DFT results

We ran N12 on ZrMoVN3 in Imm2 and found that its average DOS within approximately ±0.2 eV of the Fermi level is 0.641 states/eV per atom. We ran DFT-r2SCAN on SnTaTi2 in P4_2/mmc (+2% (001) biaxial strain) and found that its (001) out-of-plane strain is -1.363 %. We ran HSE06+D3 on C5H5N3Te in P-1 and found that its calculated minimum direct energy gap is 2.094 eV and its hole effective mass (harmonic mean over directions) is 1.860 mₑ. We ran DFT (LDA) on CdSnZn2Te4 in I-4 and found that its calculated minimum direct energy gap is 1.302 eV. We ran DFT-HSE06 on AgBC4N4 in P-43m and found that its a-axis lattice constant is 5.783 Å, its mass density is 1.912 g/cc, its mean nearest-neighbour distance is 1.306 Å, its shortest C nearest-neighbour distance is 1.151 Å and its distance from carbon to the furthest atom in its first coordination sphere is 1.151 Å. In experiments on it, a = 5.732 Å (cubic) and the density is 1.964 g/cm³ (cubic, X-ray density). We ran DFT-r2SCAN on AuPt2Sr6 in P-31m (-2.4% (0001) biaxial strain) (remark: doubtful: the k-mesh, or the interpolation on it, may be too coarse) and found that its average DOS within approximately ±0.2 eV of the Fermi level is 0.481 states/eV per atom. We ran rev-vdW-DF2 on CO2-III in Cmce (remark: without LO-TO splitting) and found that its ω_max(Γ) is 2349 cm^-1. Experiment gives CO2 (alpha-CO2 (cubic), Pa-3) a highest zone-centre phonon of 2344 cm⁻¹ (film, 65 K, infrared transmission spectroscopy). We ran SevenNet-0 (machine-learned potential) on MgY2 in I4/mmm (on the lattice of MgLa2) (remark: doubtful: it relaxed to a cell whose proportions differ from the given one's by over 8%) and found that its K_0 is 29 GPa. When GaFeCo2 in Fm-3m is calculated with DFT (LDA), the single-crystal elastic constant C12 is 202.6 GPa, the single-crystal elastic constant C44 is 152.6 GPa, the largest local magnetic moment (spin contribution) is 2.661 Bohr magnetons, the Poisson's ratio (Hill) is 0.318, the polycrystalline longitudinal elastic wave velocity v_l is 6.253 km s⁻¹ and the polycrystalline shear wave velocity is 3.228 km s⁻¹. When ZrCaK2Se4 in P2/m is calculated with HSEsol, the calculated minimum direct energy gap is 1.523 eV. When Mo8W2Nb in C2/m (-2.4% (010) biaxial strain) is calculated with DFT (LDA), the average DOS within approximately ±0.4 eV of the Fermi level is 0.560 states/eV per atom. When Ti6N6TeS2 in P-31m is calculated with AM05, the atomic volume is 12.7 Å³ per atom. When Pt3Ta in Fm-3m is calculated with DFT-PBEsol, the average DOS within approximately ±0.2 eV of the Fermi level is 0.793 states/eV per atom and the average Fermi velocity is 4.373 10⁵ m/s. We ran DFT-HSE06 on B5AlN4P2 in R3 (-1% (0001) biaxial strain) and found that its atomic volume is 8.7 Å³ per atom. We ran DFT-PBEsol on CoAl2 in Fddd (on the lattice of CoCd2) and found that its magnetic moment per atom is 0.09 μB per atom. When AlInAsSb in P4/mmm (constrained to the InGaAsSb lattice) is calculated with DFT (LDA), the average DOS within approximately ±0.2 eV of the Fermi level is 0.545 states/eV per atom and the average Fermi velocity is 7.383 10⁵ m/s. When BaKP in F-43m is calculated with DFT-HSE06, the atomic volume is 37.0 Å³ per atom. We ran r2SCAN+D3(BJ) on C2I4O2Pt2 in C2/c (-0.75% (001) biaxial strain) and found that its atomic volume is 28.7 Å³ per atom. When Ge2Bi2Te5 in Cm (+0.8% (100) biaxial strain) is calculated with evGW0@PBEsol, the calculated minimum direct energy gap is 0.605 eV. We ran DFT-r2SCAN on Zr5HfO6 in P-62m and found that its formation enthalpy is -2.90 eV/atom. We ran non-SCC DFTB (tight binding) on SiO2 in P6_322 (under uniaxial strain of -3% in the [1-100] direction, other dimensions fixed) and found that its ΔE vs. the undeformed cell is 3.309 meV atom⁻¹ and its axial stress under uniaxial loading (tensile positive) is -2.440 GPa. When alpha-MoB2 in P6/mmm is calculated with v2-sregTM, the calculated energy band gap is 0.00 eV. When MoB2 (P6/mmm) is measured, the band gap is 0 eV (hexagonal, metallic, no gap). We ran DFT-r2SCAN on Fe2Ca3O4Cl2 in I4/mmm and found that its average DOS within approximately ±0.4 eV of the Fermi level is 0.180 states/eV per atom, its spin polarization ratio near the Fermi energy is -54.37 % and its largest local magnetic moment (spin contribution) is 3.374 Bohr magnetons. When Y3O in R-3c is calculated with DFT-r2SCAN, the formation enthalpy is -1.55 eV/atom. We ran DFT-PBEsol on Be3SnS3Se in Pmm2 (remark: doubtful: the gap is so narrow that the bands may be crossed or inverted) and found that its calculated minimum direct energy gap is 0.861 eV. When MoV7 in P4/mmm is calculated with DFT-r2SCAN, the atomic volume is 13.5 Å³ per atom. We ran Stillinger-Weber (force field) on HgCd7S6Se2 in P3m1 and found that its K_0 is 59 GPa. When Ge2HgS2Te in P-3m1 (at 3 GPa) is calculated with DFT-r2SCAN, the average DOS within approximately ±0.2 eV of the Fermi level is 0.168 states/eV per atom. When Mn2InAl in P4/mmm is calculated with MACE-MPA-0 (machine-learned potential), the minimum optical phonon frequency ω_min at the Γ point (imaginary modes negative) is 112.9 cm^-1. When Pt4Hf3 in I4/mmm (constrained to the Ta3Pt4 lattice) is calculated with DFT-r2SCAN, the average DOS within approximately ±0.2 eV of the Fermi level is 0.684 states/eV per atom. When GaTi3N2 in P6_3/mmc (at 7.5 GPa) is calculated with DFT-r2SCAN, the dilatation ΔV/V is -3.493 %. We ran DFT-HSE06 on rosiaite-type NiSb2O6 in P-31m (at 6 GPa) and found that its largest local magnetic moment (spin contribution) is 1.769 Bohr magnetons. Measurements on NiSb2O6 (P42/mnm) at ambient pressure find an ordered moment of 1.6 μB (for Ni, 1.5 K, neutron powder diffraction).